Computed values

compound	space group	case	method	calculated band gap [eV]	measured
orthorhombic intermetallic SrRu<sub>2</sub>Ga<sub>5</sub>	Immm	+1.5% shear strain between [010] and [100]	HISS	0.00	-
rhombohedral Li<sub>4</sub>CdP<sub>2</sub> (lithium cadmium phosphide)	R-3m	-	HSE06@PBE	1.21	-
tetragonal CaNi<sub>2</sub>As<sub>2</sub> (calcium nickel arsenide)	P4/nmm	-	TM	0.00	CaNi2As2 (I4/mmm): band gap = 0 eV (a metal, no gap)
Ru3Ni3Ge2Si2	Cm	-	HSE06	0.00	-